tantalum molybdenum telluride (TaMo3Te8) (P-6m2)
functional: SCAN
computed electronic band gap: 0.00 eV

Al3PAs2 (P3m1)
functional: hybrid DFT (HSE06)
computed electronic band gap: 2.10 eV

TlO4Cl (F-43m)
functional: DFT (PBEsol)
computed electronic band gap: 4.51 eV

ordered W0.5Mo0.5Se2 (P-6m2), +2.4% biaxial strain in the (0001) plane, other dimensions held
functional: hybrid DFT (HSE06)
computed electronic band gap: 1.16 eV
measured: W0.5Mo0.5Se2 (monolayer, P63/mmc): optical gap = 1.65 eV (monolayer, 12 K, photoluminescence)

tin oxide (SnO) (Pmn2_1), +1% uniaxial strain along [001]
functional: HSE06+D3(BJ)
computed electronic band gap: 2.00 eV
measured: unstrained SnO (P4/nmm): band gap = 0.7 eV

Cu3TeS3Cl (R3m), +3% shear strain between [1-100] and [11-20]
functional: hybrid DFT (HSE06)
computed electronic band gap: 1.69 eV

InBNP (P3m1)
functional: hybrid DFT (HSE06)
computed electronic band gap: 0.70 eV

indium gallium aluminum phosphide (In3Ga2AlP6) (Cm), +1.5% biaxial strain in the (001) plane
functional: HSE06@PBE
computed electronic band gap: 1.80 eV

ordered Hf0.5Ti0.5Te2 (P-3m1)
functional: r2SCAN+rVV10
computed electronic band gap: 0.00 eV

lithium titanium oxide (Li2TiO3) (Immm), +1.12% shear strain between [001] and [100]
functional: DFT (PBEsol)
computed electronic band gap: 2.10 eV

hafnium zirconium nitride (HfZr2N3) (C2/m), -3% uniaxial strain along [001]
functional: DFT (r2SCAN)
computed electronic band gap: 0.00 eV

Sn2MgSSe2 (P-3m1)
functional: r2SCANh
computed electronic band gap: 0.60 eV

ordered Cs0.5Rb0.5Cl (P-3m1)
functional: GW (G0W0 from PBE)
computed electronic band gap: 7.62 eV

TiSiO4 (F-43m), at 2 GPa
functional: PBE0
computed electronic band gap: 6.64 eV

R-phase FeBiO3, +1.2% biaxial strain in the (0001) plane
functional: mBJ
computed electronic band gap: 2.30 eV

MoP (P-6m2), +1.6% uniaxial strain along [0001]
functional: DFT (r2SCAN)
computed electronic band gap: 0.00 eV
measured: unstrained MoP (P-6m2): band gap = 0 eV (a metal, no gap)

rock-salt AgCl (Fm-3m), +0.5% biaxial strain in the (001) plane
functional: GW (G0W0 from LDA)
computed electronic band gap: 2.31 eV
measured: unstrained AgCl (rock-salt, Fm-3m): band gap = 3.2 eV (300 K, indirect)

Mo4HgPb intermetallic (C2/m), at 3 GPa
functional: vdW-DF-C09
computed electronic band gap: 0.00 eV

3C-SiC, +1% uniaxial strain along [001]
functional: HSE06@PBE
computed electronic band gap: 2.20 eV
measured: unstrained SiC (3C, F-43m): band gap = 2.36 eV (298 K)

NaCl-type SrTe
functional: PBE0@PBE
computed electronic band gap: 3.20 eV
measured: smallest direct gap = 3.6 eV (optical spectroscopy)

RuCoIr intermetallic (I4mm)
functional: DFT (r2SCAN)
computed electronic band gap: 0.00 eV

TaScSb2Cl2 (P2/m), at 2 GPa
functional: DFT (PBE)
computed electronic band gap: 0.00 eV

SnMg2SiAs4 (C2)
functional: PBE0@PBE
computed electronic band gap: 2.08 eV

lead zirconium tin oxide (Pb2ZrSnO6) (P4mm)
functional: DFT (PBE)
computed electronic band gap: 2.23 eV